CsOs16Si14Sb2 (I4/mmm) was studied in DFT-r2SCAN, where its atomic volume equals 15.1 Å³ per atom. Within r²SCAN+rVV10, tetragonal AgAlSiTe4 (I-4, No. 82) is found to have an atomic volume of 31.2 Å³ per atom. hexagonal MgMoN2 (P-6m2, No. 187) was studied in DFT-r2SCAN, where its atomic volume equals 9.7 Å³ per atom. In experiments on MgMoN2 (P63/mmc), the volume is 9.68 Å³/atom (298 K, diffraction). Sc24GeTe11S24 (Pmmm) was studied in LAK, where its atomic volume equals 25.9 Å³ per atom. Zr3Ta8C7 (C2/m) was studied in DFT-r2SCAN, where its atomic volume equals 13.7 Å³ per atom. Within DFT-r2SCAN, trigonal YGe4 (P-3m1, No. 164) is found to have an atomic volume of 22.7 Å³ per atom. Within DFT-r2SCAN, cubic AgCo2O4 (Fd-3m, No. 227) is found to have an atomic volume of 10.3 Å³ per atom. Within DFT-r2SCAN, orthorhombic PrCuGe3 (Cmmm, No. 65) is found to have an atomic volume of 19.7 Å³ per atom. Within DFT-r2SCAN, monoclinic V2W4O17 (C2/m, No. 12) is found to have an atomic volume of 13.8 Å³ per atom. rhombohedral Pd3Se8 (R-3, No. 148) was studied in DFT-r2SCAN, where its atomic volume equals 21.5 Å³ per atom. orthorhombic Na3NbSe4 (Fdd2, No. 43) was studied in r²SCAN+rVV10, where its atomic volume equals 26.4 Å³ per atom. Ba2ZrTaO6 (Fm-3m) was studied in DFT-r2SCAN, where its atomic volume equals 14.3 Å³ per atom. Within DFT-r2SCAN, hexagonal SrCu2Si (P6_3/mmc, No. 194) is found to have an atomic volume of 19.5 Å³ per atom. Within r²SCAN+D4, Bi4GeTe4 (P-3m1) is found to have an atomic volume of 33.3 Å³ per atom. tetragonal ordered MgHf0.5Zr0.5Ir2 (P4/mmm, No. 123) was studied in r²SCANh, where its atomic volume equals 16.0 Å³ per atom. monoclinic Hf11Ti35VSi (Pm, No. 6) was studied in DFT-PBEsol, where its atomic volume equals 17.7 Å³ per atom. γ-dicalcium silicate was studied in DFT-HSE06, where its atomic volume equals 13.8 Å³ per atom. When it is measured, the volume is 13.72 Å³/atom (diffraction). trigonal GaMo3Se3 (P-3, No. 147) was studied in DFT-r2SCAN, where its atomic volume equals 21.6 Å³ per atom. monoclinic CuMo2SbO8 (C2/c, No. 15) was studied in DFT-r2SCAN, where its atomic volume equals 12.2 Å³ per atom. In the lab, it shows a volume of 12.21 Å³/atom (diffraction). Within DFT-r2SCAN, monoclinic Ag4PbHgZn4(AsO4)6 (C2, No. 5) is found to have an atomic volume of 12.6 Å³ per atom. Within DFT-HSE06, triclinic ordered Ga0.5Al1.5O3 (P-1, No. 2) is found to have an atomic volume of 9.6 Å³ per atom. Within DFT-r2SCAN, YZrAs2 (R-3m) is found to have an atomic volume of 22.2 Å³ per atom. Within r²SCAN+rVV10, orthorhombic Cs2CuVTe4 (Fddd, No. 70) is found to have an atomic volume of 37.4 Å³ per atom. Within r²SCAN+rVV10, tetragonal Ba2Bi (I4/mmm, No. 139) is found to have an atomic volume of 44.3 Å³ per atom.